Computed values

| compound | symmetry | system | measured | theory | remark | result |
|---|---|---|---|---|---|---|
| Pb2SnS3 | Pmmn | (010) surface, 12.4 Å film | - | PBEsol | - | electron affinity 3.17 eV |
| barium ruthenium aluminum oxide Ba2RuAlO6 | Fm-3m, No. 225 | - | - | LDA (VWN) | not the ground state | magnetic moment 0.24 μ_B/atom |
| SrAg3Ga | I4mm | (100) surface, 9.4 Å film | - | r²SCAN | - | work function Φ 3.59 eV |
| MnRhCoGa intermetallic | F-43m, No. 216 | Fe-on-Mn substitution (FeMn), substitution level 1/8 | - | PBEsol | - | DOS within ~0.4 eV of EF 0.571 states/eV per atom; spin polarization around the Fermi energy 60.12 %; net μ_spin per cell 33.64 μ_B; largest atomic spin magnetic moment 3.100 μ_B |
| iron boride FeB | Pnma, No. 62 | (001) face, 7.9 Å thick film | - | WC | - | magnetic moment 0.79 μ_B/atom |
| CaScTiPt2 intermetallic | I-4m2, No. 119 | - | - | SevenNet-0 (machine-learned potential) | - | lowest q = 0 optical phonon frequency ν_opt (minus sign if imaginary) 52.28 cm-1 |
| TaNbCrRu intermetallic | P4mm, No. 99 | (110) face, 4.4 Å thick film | - | PBEsol+SOC | - | magnetic moment 0.30 μ_B/atom |
| Ga4NP3 | P3m1 | (11-20) surface, 5.5 Å film | - | r²SCAN | - | surface energy 0.70 J/m² |
| scandium silver telluride Sc6AgTe2 | P-62m, No. 189 | - | - | PBEsol | - | B0 78 GPa |
| Mg2ScZn | I4/mmm | (100) surface, 9.0 Å film | - | SOGGA | doubtful: it includes the strain energy of another functional's geometry | surface energy 1.21 J/m² |
| potassium barium antimonide KBaSb | P31m, No. 157 | neutral Ba self-interstitial (Ba_i), 27-atom cell, μi = μi(pure element) | - | SCAN | doubtful: it includes the strain energy of another functional's geometry | energy of formation 1.69 eV |
| zinc indium aluminum oxide Zn2InAl3O8 | R-3m, No. 166 | neutral Zn antisite on the Al site (ZnAl), 28-atom simulation cell | - | DD-PBE0 | - | theoretical maximum gap around the Fermi energy 3.644 eV; theoretical highest occupied to lowest unoccupied eigenvalue gap 0.062 eV; net μ_spin per cell 1 μ_B; largest atomic spin magnetic moment 0.208 μ_B |
| YPd5Al2 intermetallic | I4/mmm, No. 139 | (100) face, 10.2 Å thick film | - | WC | - | DOS within ~0.2 eV of EF 0.415 states/eV per atom |
| MgGa8 intermetallic | I4/mmm, No. 139 | - | - | HSE06 | - | theoretical energy gap 0.00 eV |
| AcCuTeO6 | P312 | neutral O vacancy, 27-atom cell | - | r²SCAN | doubtful: two programs disagree under PBEsol | net μ_spin per cell 4 μ_B; largest atomic spin magnetic moment 1.035 μ_B |
| fcc Ni | - | - | ordered moment 0.62 μB (for Ni, neutron scattering) | HSE06 | - | DOS within ~0.4 eV of EF 0.678 states/eV per atom; spin polarization around the Fermi energy -77.88 %; largest atomic spin magnetic moment 0.967 μ_B |